First-principles data

[PBEsol] MgS [Cmc2₁]: volume = 22.5 Å³/atom; vs experiment: MgS (Fm-3m): volume 17.61 Å³/atom (diffraction)
[PET-OMat-S (machine-learned potential)] Pd₄NiIn₅ [P4/mmm]: volume = 17.6 Å³/atom
[r2SCAN+rVV10] V₅PtC₂ [Immm]: volume = 11.3 Å³/atom
[r2SCAN+D3(BJ)] Sc₂OS₂ [P4/nmm]: volume = 17.1 Å³/atom
[r²SCAN] NbNi2Cu [Pmmn]: volume = 12.4 Å³/atom
[PBEsol] ScV4Ru5 [P4/mmm]: volume = 13.7 Å³/atom
[PBEsol] ordered In₀.₆Al₀.₂Ga₀.₂P₀.₂As₀.₈ [C2]: volume = 25.4 Å³/atom
[HSE06] Ga₅N₂P₃ [Imm2]: volume = 16.3 Å³/atom
[MACE-MPA-0 (machine-learned potential)] PbSn₂TeSe₂ [I4/mmm]: volume = 30.5 Å³/atom
[MACE-MPA-0 (machine-learned potential)] In4Ga2ScAlO12 [P1]: volume = 12.6 Å³/atom
[r²SCAN] Nb₄W₃ [Cm]: volume = 17.0 Å³/atom
[PET-MAD-S 1.6 (machine-learned potential)] Zr₈Cu [I4/mmm] (remark: doubtful: it relaxed to a cell whose proportions differ from the given one's by over 8%): volume = 21.7 Å³/atom